r2SCAN+rVV10 gives MgWSe₄ [C2/c] a formation energy of -0.55 eV/atom.
PBEsol gives Hf2ZrAl [P4/mmm] (remark: without LO-TO splitting) a highest zone-center phonon of 252 cm-1.
r2SCAN predicts that AgSnGaF₆ [P3] ((0001)-plane biaxial strain: -3%) has a lowest optical phonon at the zone centre (negative if imaginary) of 64.98 cm⁻¹, a mean electronic relative permittivity of 3.038, a long-wavelength refractive index (mean over directions) of 1.743 and a birefringence (extraordinary less ordinary index) of -0.088.
LDA predicts that YSn3Sb4 [Pm-3m] has a volume of 28.1 Å³/atom.
MACE-MPA-0+D3(BJ) (machine-learned potential) gives Ge2N2O [Imm2] (-0.8% biaxial strain in the (001) plane) a volume of 13.6 Å³/atom. Experimentally, unstrained Ge2N2O (Cmc21) has a volume of 13.68 Å³/atom (diffraction).
r2SCAN predicts that HfV₃S₆ [R3̄] has a hole mass (harmonic mean over directions) of 2.309 m_e and a highest zone-centre vibration of the computed cell of 425.6 cm⁻¹.
PBEsol predicts that Ba₂SrRuS₆ [R3̄] (remark: not the ground state) has a volume of 24.9 Å³/atom.
BEEF-vdW predicts that Ag₂Hg₂Sc₂TeS₅ [P1] (remark: doubtful) has a hole mass (harmonic mean over directions) of 0.627 m_e.